First-principles data

SevenNet-0 (machine-learned potential) predicts that RuCu₅Pd₃ [Imm2] has a formation energy of 0.05 eV/atom.
As measured, unstrained KCu4S3 (P4/mmm) has a band gap of 0 eV (metallic, no gap). HSE03 predicts that KCu₄S₃ [P4/mmm] ((001) biaxial strain, ε = +2%) has a computed band gap of 0.00 eV.
MS0 predicts that KNa₂AgO₂ [I4/mmm] (remark: doubtful) has a hole mass (harmonic mean over directions) of 1.972 m_e.
DFT (r2SCAN) predicts that Ag₂Zn₂AlGaSe₆ [P1] (uniaxially strained by -1.5% along [010]) has a volume of 24.0 Å³/atom.